First-principles data

At the r²SCAN+rVV10 level, the (010) face of AlCl3 (aluminum trichloride) in C2/m, no. 12 (2 Cl termination above Al, from the bulk band edges) shows an electron affinity χ of 3.53 eV.

According to r²SCAN+rVV10 with HSE06 band edges, N on O's site in Bi3O2S3 in I4/mmm (in the growth that favours it most) (remark: further charges may be stable) has a formation energy with the Fermi level at midgap of 2.76 eV.

At the hybrid DFT (HSE06) level, the (112) face of copper titanium selenide Cu4TiSe4 in I-42m, no. 121 (4 Cu termination above 4 Se, from the bulk band edges) shows an IP of 5.82 eV.

At the RPA+ on HSE06's orbitals level, sulfur interstitial migration in zinc blende indium(III) phosphide (neutral charge state) shows an activation energy for 3D migration of 0.98 eV.

According to r²SCAN+rVV10 with HSE06 band edges, interstitial Se in Cd2TeSe in I-42d (remark: further charges may be stable) has a zero-phonon line for electron capture in charge state +2 of 1.21 eV, a relaxation energy for electron capture in charge state +2 of 0.60 eV, a vertical emission energy for radiative electron capture by the +2 state of 0.60 eV and a free-to-bound emission linewidth at 300 K (electron capture in charge state +2) of 0.42 eV.

According to DD-RSH-CAM, an oxygen vacancy defect (Vac_O) in CsSb(PO4)2 in P-3, no. 147 (2d site at (1/3, 2/3, 0.15)) (remark: further charges may be stable) has an ε(+/2+) − Ev of 3.43 eV, an Ec − ε(+/2+) of 4.65 eV, an ε(0/+) − Ev of 4.07 eV and an Ec − ε(0/+) of 4.01 eV.

According to DFT (r2SCAN), BaCuP2O7 (01-1) in P-1, no. 2 (O termination above O, Ba and CuPO2) has a Δz of surface O (positive away from the slab center) of -0.07 Å.

According to DFT (r2SCAN), the random-alloy phase of YAs0.75V0.25O4 in I4_1/amd, no. 141 has an enthalpy of formation of -2.79 eV/atom.

At the r²SCAN+rVV10 with HSE06 band edges level, Cu on Ga's site in CuGaTeSe in Cc (in the growth that favours it most) shows a formation energy (charge 0, Fermi level at VBM) of 1.11 eV, a formation energy (charge -1, Fermi level at VBM) of 1.20 eV and a formation energy (charge -2, Fermi level at VBM) of 1.61 eV.

According to r²SCAN+rVV10, As and In on each other's sites in zinc-blende InAs in F-43m (charge: 0) has an E_f (close antisite pair) of 2.60 eV.

According to DFT (r2SCAN), intermetallic RhAuIn4 (100) in P4/mmm, no. 123 (RhIn2 termination above AuIn2) has an electron work function of 4.40 eV.

As measured, Mg0.2Zn0.8O (P63mc) has an electron affinity of 3.7 eV (film, UPS and UV-vis Tauc gap). According to DFT (r2SCAN), ordered Mg0.2Zn0.8O (10-10) in P3m1, no. 156 (Mg2Zn3O5 termination above Zn5O5, from the bulk band edges) has an electron affinity χ of 4.15 eV.

According to DFT (r2SCAN), the (110) face of yttrium tin carbide Y3SnC in Pm-3m, no. 221 (a half-occupied layer of Y termination above YSnC) has an E_surf of 1.32 J m⁻².

At the hybrid DFT (HSE06) level, the (110) surface of CaAlTaO5 in C2/c (ending in O over Ca, from the bulk band edges) shows an IP of 7.74 eV.

According to r²SCAN+rVV10, HfSeS in P3m1, no. 156 has an exfoliation energy of 18.3 meV/Å^2, an exfoliation energy of 72 meV per atom and a ΔV_vac across the monolayer of 0.06 eV.

According to r²SCAN+U, the random-alloy phase of Zn0.625Ni0.375WO4 in P2/c, no. 13 has a mean abs. μ_spin in Ni spheres of 1.71 μ_B.

At the r²SCAN+rVV10 level, Re2O7 (dirhenium heptoxide) in P2_12_12_1, no. 19 shows an electron affinity EEA of the free-standing monolayer of 6.05 eV, a monolayer thickness excluding van der Waals radii of 6.94 Å, a centre-to-centre layer separation in the crystal of 7.51 Å and a closest interlayer contact distance of 2.83 Å.

At the r²SCAN with HSE06 band edges level, an oxygen interstitial (O_i) in NdB3O6 (neodymium metaborate) in C2/c, no. 15 (remark: further charges may be stable; 4f levels left out) shows an ε(-/0) − Ev of 1.99 eV, an Ec − ε(-/0) of 5.40 eV, an ε(2-/-) − Ev of 2.20 eV and an Ec − ε(2-/-) of 5.18 eV.

At the DFT (r2SCAN) level, Zr2CO (10-11) in R-3m, no. 166 (O termination above Zr) shows an electron work function of 2.91 eV.

According to r²SCAN with HSE06 band edges, a silver antisite on the zinc site (Ag_Zn) in stannite-type AZTS (remark: further charges may be stable) has an unpaired electron count at charge 0 of 1 and an unpaired electron count at charge -1 of 0.00.

At the r²SCAN+rVV10 with HSE06 band edges level, interstitial Mg in Er2MgSe4 in Fd-3m (in the growth that favours it most) (remark: further charges may be stable) shows a formation energy with the Fermi level at midgap of -0.50 eV.

According to DFT (r2SCAN), the (110) face of scandium iron zinc carbide Sc2FeZnC in P4/mmm, no. 123 (a half-occupied layer of Sc termination above FeZnC) has a site-projected magnetic moment of the outermost Fe atoms of 1.99 μ_B.

According to r²SCAN+rVV10, the (10-1) surface of Hg2(H4TeO6)(H6TeO6)·2H2O in P-1 (ending in half a plane of H over H, HO, O, HO2 (out of HO3), Hg and Te, from the bulk band edges) has an IP of 6.67 eV.

At the r²SCAN with HSE06 band edges level, a magnesium interstitial (Mg_i) in zinc blende gallium(III) arsenide in F-43m, no. 216 (under the most favorable growth conditions for the defect) shows a formation energy with the Fermi level at midgap of 2.00 eV.

At the r²SCAN with HSE06 band edges level, sulfur incorporated on the fluorine sublattice (S_F) in AuOF in R-3, no. 148 shows an emission bandwidth at 300 K for hole capture by a center of charge -1 of 0.22 eV.

According to hybrid DFT (HSE06), chlorine incorporated on the oxygen sublattice (Cl_O) in AlSiO3 in P-31m, no. 162 has an ε(0/+) − Ev of 4.52 eV, an Ec − ε(0/+) of 2.30 eV, an ε(-/0) − Ev of 4.96 eV and an Ec − ε(-/0) of 1.85 eV.

At the r²SCAN+rVV10 level, the (100) face of potassium tantalum sulfide K3Ta2S11 in C2/c, no. 15 (K termination above S and S) shows a Δz of surface K (positive away from the slab center) of -0.16 Å.

At the DFT (r2SCAN) level, alpha-pentatantalum trisilicide (110) (a half-occupied layer of Si termination above 2 Ta) shows an electron work function of 4.61 eV.

At the DFT (r2SCAN) level, hafnium interstitial migration in 3C-carborundum (4+ charge state) (remark: this method missed its lab check) shows an activation energy for 3D migration of 2.61 eV.

According to DFT (r2SCAN), a single iridium impurity atom in Ti4C3N in Pm-3m, no. 221 (remark: it replaces Ti; with a chemical potential of -2.0 eV for the replaced atom) has a solution energy E_sol (elemental solute reference) of 2.13 eV.

At the DFT (r2SCAN) level, a neutral silicon vacancy defect (Vac_Si) in h-ScRuSi (Wyckoff position 2d (1/3, 2/3, 0.5), Si-rich conditions) shows a formation energy before geometry optimization of 3.37 eV.

At the r²SCAN+rVV10 level, the magnesium mercury telluride MgHg2Te3 in Cc, no. 9 shows a volume of 34.3 A^3/atom.